When Cs2ZnGe3Se8 (space group P212121) is calculated with SCAN, the V/N is 31.2 Å³ per atom. In the lab, it shows a volume of 30.14 Å³/atom (293 K, diffraction). When Pd₂Ga (space group Pnma) is calculated with HSE06+D3, the V/N is 13.9 Å³ per atom. Measurements on it find a volume of 14.43 Å³/atom (295 K, diffraction). When BaTiSi3O9 (space group P-6c2) is calculated with GGA-PBE, the V/N is 13.8 Å³ per atom. In experiments on BaTiSi3O9 (P-6c2), the volume is 13.31 Å³/atom (diffraction). When L12 CrPt₃ is calculated with revPBE+D3, the V/N is 14.3 Å³ per atom. In experiments on it, the volume is 14.52 Å³/atom (diffraction). We ran PBE+D3 on RbSb (space group P2₁2₁2₁) and found that its V/N is 41.6 Å³ per atom. In the lab, it shows a volume of 42.17 Å³/atom (diffraction). When delafossite cuprous ferrite (space group R3̄m) is calculated with B3LYP, the V/N is 11.8 Å³ per atom. In experiments on it, the volume is 11.41 Å³/atom (diffraction). When dicalcium magnesium disilicate (space group P4̄2₁m) is calculated with optB86b-vdW, the V/N is 12.8 Å³ per atom. As measured, it has a volume of 12.81 Å³/atom (diffraction). When PrLuSe₃ (space group Cmcm) is calculated with HSEsol, the V/N is 25.6 Å³ per atom. In experiments on PrLuSe3 (Cmcm), the volume is 25.67 Å³/atom (193 K, diffraction). When gadolinium nitride (space group Fm3̄m) is calculated with revPBE+D3, the V/N is 14.9 Å³ per atom. In experiments on GdN (Fm-3m), the volume is 15.62 Å³/atom (diffraction). When GaCl3 (space group C2/m) is calculated with rev-vdW-DF2, the V/N is 29.1 Å³ per atom. Measurements on GaCl3 (C2/m) find a volume of 29.31 Å³/atom (diffraction). We ran r²SCAN0 on PbVO₂(SeO₃)F (space group Pbca) and found that its V/N is 14.3 Å³ per atom. When PbVO2(SeO3)F (Pbca) is measured, the volume is 14.46 Å³/atom (293 K, diffraction). When trirutile nickel tantalate is calculated with GGA-PBEsol, the V/N is 11.2 Å³ per atom. In the lab, NiTa2O6 (P42/mnm) shows a volume of 11.33 Å³/atom (diffraction). When rock-salt silver fluoride (space group Fm3̄m) is calculated with AM05, the V/N is 14.9 Å³ per atom. Experimentally, it has a volume of 14.89 Å³/atom (diffraction). We ran B3LYP on NaYbS₂ (space group R3̄m) and found that its V/N is 22.8 Å³ per atom. In experiments on NaYbS2 (R-3m), the volume is 21.68 Å³/atom (293 K, diffraction). We ran B3LYP on fluorite TbO2 (space group Fm-3m) (4f electrons in the valence) and found that its V/N is 12.3 Å³ per atom. As measured, it has a volume of 11.81 Å³/atom (diffraction). When tetragonal spinel lithium zinc niobate (space group P4₃22) is calculated with PBE0, the V/N is 11.1 Å³ per atom. As measured, LiZnNbO4 (P4322) has a volume of 11.09 Å³/atom (diffraction).